Computed values

We ran r2SCAN-L on damiaoite (In₂Pt) (biaxial ε∥ = +1.2%, (111) plane) and found that its volume is 22.6 A^3/atom. When unstrained In2Pt (Fm-3m) is measured, the volume is 21.48 Å³/atom (diffraction).

We ran r²SCAN on zinc-blende SiGe [F-43m] and found that its volume is 21.3 A^3/atom.

We ran r2SCAN+D3(BJ) on 1T-SnSe₂ and found that its wavenumber of the lowest-lying optical phonon at the Brillouin zone centre (negative if imaginary) is 122.6 cm-1.

When Cd₂K₂OSe₂ [No. 12] (biaxial ε∥ = -1.5%, (010) plane) is calculated with HSE06, the calculated Eg^dir is 2.404 eV, the strain-induced change in total energy is 2.023 meV per atom and the direction-averaged in-plane stress σip (positive for tension) is -0.851 GPa.

We ran rev-vdW-DF2 on AcLa₂Na₃Te₆ [No. 12] (remark: doubtful: it includes the strain energy of another functional's geometry) and found that its ΔE_mix vs. R-3m NaAcTe₂ and R-3m NaLaTe₂ is 1.726 meV per atom.

When InSiTe3 [P-31m] (-2.4% uniaxial strain along [1-100]) is calculated with vdW-DF2 (remark: without LO-TO splitting), the highest phonon wavenumber at q = 0 (without LO–TO splitting) is 427 cm-1.

We ran r²SCAN on AlGa₂Tl₂N₅ [No. 160] and found that its formation energy is -0.09 eV atom⁻¹.

When SnGe₄Si₇ [No. 156] is calculated with HSE06, the volume is 22.1 A^3/atom.

When RbI2 [C2/m] (on the lattice of CsI2) is calculated with PBEsol, the mean NN distance is 3.252 Å and the ⟨dNN⟩ (Rb site, 9-fold coordination) is 3.957 Å.

We ran HSE06 on Nb₃TiC₂P₂ [No. 156] and found that its formation energy is -1.04 eV atom⁻¹.

We ran MACE-MPA-0 (machine-learned potential) on C40 VSi₂ (biaxial ε∥ = +2%, (11-20) plane) and found that its strain-induced change in total energy is 14.91 meV per atom and its direction-averaged in-plane stress σip (positive for tension) is 8.993 GPa.

When Co₂ZrSr [No. 123] (constrained to the CaZrCo₂ lattice) is calculated with HSE06, the total magnetic moment per atom is 0.48 μB per atom.